Q: What does PW91 give for B1 ZrN?
A: The volume is 12.0 Å³/atom.
When ZrN (Fm-3m) is measured, the volume is 11.99 Å³/atom (diffraction).

Q: What does PBE give for hexagonal Li9Pb4 (P63/mmc, #194)?
A: The volume is 20.5 Å³/atom.

Task: estimate the rev-vdW-DF2 result for Al2B4N5P (P3m1).
Answer: volume 12.0 Å³/atom

Task: estimate the PBE+rVV10L result for HfGe4SiN8 (R3m).
Answer: volume 10.6 Å³/atom